zirconium tetrachloride (ZrCl4) [P2/c] was studied in vdW-DF3-opt2, where its V/N equals 26.9 Å³/atom. Measurements on it find a volume of 27.82 Å³/atom (diffraction).
Within r2SCAN, corrected for spin-orbit coupling, K2Hg3Sn2S8 [Aea2] is found to have a formation energy of -0.66 eV per atom.
Within AM05, MnNi [P4/mmm] is found to have a formation energy of -0.13 eV per atom.
D024 TiNi3 was studied in PBE, where its formation energy equals -0.49 eV per atom. Experiment gives it a formation enthalpy of -140.3 kJ/mol, or -0.3635 eV/atom.
Within r2SCAN+D4, magnesium silicide (Mg2Si) [Fm-3m] is found to have a V/N of 21.0 Å³/atom. As measured, it has a volume of 21.22 Å³/atom (diffraction).
Within optB88-vdW, diaoyudaoite (sodium beta-alumina) is found to have a bulk elastic modulus of 155 GPa. Experimentally, it has a bulk modulus of 150 GPa (β-Al2O3).
Within r2SCANh, L21 Ru2TiGe is found to have a length of lattice vector a of 6.019 Å. Experiment gives it a = 6.034 Å (polycrystal, 300 K, powder X-ray diffraction).
holmium cobaltite (HoCoO3) [Pnma] (lattice parameters and atomic positions from r2SCAN+U) was studied in PBE0 (remark: 4f levels left out), where its calculated minimum direct band gap equals 3.98 eV.
Within r2SCAN0, zirconium trisulfide (ZrS3) [P21/m] is found to have a formation energy of -1.50 eV per atom. When it is measured, the formation enthalpy is -619.8 kJ/mol, or -1.606 eV/atom (powder, assessed value from Chemical Thermodynamics of Zirconium).
Pt5Se4 [P21/c] was studied in r2SCAN, where its length of lattice vector a equals 6.616 Å, its unit-cell parameter b equals 4.650 Å, its unit cell dimension c equals 11.206 Å and its angle between the a and c axes equals 101.53 degrees. Experimentally, it has a = 6.577, b = 4.61, c = 11.122 Å (X-ray diffraction, on the paper's own axes).
Within revPBE+D3, lead tetraborate (PbB4O7) [Pmn21] is found to have a length of lattice vector a of 10.875 Å, a unit-cell parameter b of 4.475 Å and a unit cell dimension c of 4.268 Å. Experiment gives it a = 10.86, b = 4.463, c = 4.251 Å (293 K, diffraction, on the paper's own axes).
Fe2As [P4/nmm] was studied in vdW-DF3-opt2, where its C33 equals 313 GPa, its C44 equals 23.5 GPa and its C66 equals 59.4 GPa.
1T-germanium diiodide was studied in HSE06, where its V/N equals 40.6 Å³/atom. Experiment gives GeI2 (P-6m2) a volume of 32.94 Å³/atom (diffraction).
Within r2SCAN, Gd(NO3)(OH)2 [P21] is found to have a Gd spin moment of 6.80 μB.
Within RPBE, Heusler Rh2MnSn is found to have a formation energy of -0.45 eV per atom.
Within PBEsol, cubic perovskite lithium barium fluoride is found to have an ion-clamped dielectric constant of 2.69.
skutterudite cobalt triarsenide was studied in PBEsol, where its formation energy equals -0.35 eV per atom.
Within vdW-DF-cx, rutile-type chromium dioxide is found to have a formation energy of -2.02 eV per atom. Experiment gives CrO2 (P42/mnm) a formation enthalpy of -582 kJ/mol (298 K).
Na2CdGe2Se6 [Cc] (on the r2SCAN+rVV10 structure) was studied in CAM-B3LYP, where its calculated minimum direct band gap equals 4.99 eV.
Within PBE, europium manganite (EuMnO3) [Pnma] is found to have a length of lattice vector a of 5.462 Å, a unit-cell parameter b of 7.672 Å and a unit cell dimension c of 5.425 Å. In experiments on it, a = 5.866, b = 7.448, c = 5.34 Å (diffraction, on the paper's own axes).
Ag2MoO4 [Fd-3m] was studied in PBE, where its formation energy equals -1.17 eV per atom. Experiment gives it a formation enthalpy of -200.5 kcal/mol (298 K).
2-manganese tetraphosphide was studied in HSEsol, where its magnetic moment per atom equals 0.00 μ_B/atom.
Within PBEsol, niobium triselenide (NbSe3) [P21/m] is found to have a length of lattice vector a of 10.071 Å, a unit-cell parameter b of 3.453 Å, a unit cell dimension c of 15.473 Å and an angle between the a and c axes of 108.94 degrees.
HgCr2Se4 [Fd-3m] was studied in PBE, where its formation energy equals -0.45 eV per atom.